Simulation summary

tetragonal AgTaO3
functional: r²SCANh
calculated minimum vertical gap between the valence and conduction bands: 2.95 eV
calculated energy gap including spin-orbit interaction: 2.89 eV
calculated density: 9.26 g/cm3
E_hull (compound itself excluded from the hull): -2 meV atom⁻¹
measured: AgTaO3 (perovskite type): density 9.244 g/cm³ (X-ray cell volume)

K2Hg3Te4 in Ibam
functional: r²SCAN+rVV10
net magnetization: 0.00 Bohr magnetons per atom

413 MAX phase AlTi4N3
functional: r²SCAN
net magnetization: 0.00 Bohr magnetons per atom

Cr(OH)2 in C2/m, element: Cr
functional: PBEsol+U+V
mean Hubbard parameter U from linear-response calculations: 6.92 eV
mean linear-response V (metal–ligand): 1.02 eV
d-state share of the valence band edge calculated with PBEsol+U+V: 52 %

TiWCo2Si2 in I-42d
functional: r²SCAN
net magnetization: 0.00 Bohr magnetons per atom

TlAg2AsS4 in I-42m
functional: r²SCAN+rVV10
cell volume per atom: 23.1 Å³/atom

LiMgPdSn in F-43m
functional: PBE
bulk modulus B: 74 GPa

SmBi2O4Cl in P4/mmm
functional: PBE
cell volume per atom: 17.8 Å³/atom
measured: volume 16.90 Å³/atom (diffraction)